First-principles data

compound	space group	case	method	remark	result	experimental value
TaNb5Mo6	Immm, #71	-	DFT (r2SCAN)	-	density of states within about 0.4 eV of the Fermi energy 0.688 states/eV per atom	-
AgAl	P21/m, #11	-	r²SCAN+D3(BJ)-ATM+SOC	-	density of states within about 0.2 eV of the Fermi energy 0.220 states/eV per atom	-
InCu3Au4Sn4	C2/m	(100) surface, 19.9 Å film	HISS	doubtful: it includes the strain energy of another functional's geometry	surface energy 0.7 J/m²	-
ordered In0.5Al0.5Ag3	P4/mmm, #123	-	DFT-PBEsol	doubtful	optical constant n at 589 nm 1.129	-
LaAg8Te6	R-3, #148	Sb incorporated on the Ag sublattice (7-fold site), 1 in 16	DFT (r2SCAN)	-	density of states within about 0.4 eV of the Fermi energy 0.065 states/eV per atom	-
Cs2PdCuCl6	I4/mmm, #139	-	DFT (r2SCAN)	-	cell parameter a 7.136 Å; lattice parameter c 10.07 Å	-
Ta2Si	I4/mcm, #140	Au incorporated on the Si sublattice, 1 in 8	vdW-DF	-	density of states within about 0.4 eV of the Fermi energy 0.605 states/eV per atom	-
MoNi5	Cmmm, #65	-	DFT-PBEsol	-	cell volume per atom 11 A^3/atom	-
Y2SiGe2	C2/m, #12	-	DFT-PBEsol	-	cell volume per atom 20 A^3/atom	-
GeSi12C3	Cm, #8	N incorporated on the C sublattice (site 1 of 3), 1 in 6	DFT-PBEsol	doubtful: the cells may differ in a second way, such as a distortion that only some of them made, so their differences needn't come from the stated change	density of states within about 0.4 eV of the Fermi energy 0.126 states/eV per atom	-
ordered Cd0.25Hg0.75S	Pmn21, #31	Au incorporated on the Cd sublattice, 1 in 4	hybrid DFT (HSE06)	doubtful	total spin magnetic moment of the cell 0.256 μB; maximum local spin moment 0.062 μB	-
B2 SmRh	-	-	OFR2	-	cell volume per atom 21 A^3/atom	volume 20.78 Å³/atom (diffraction)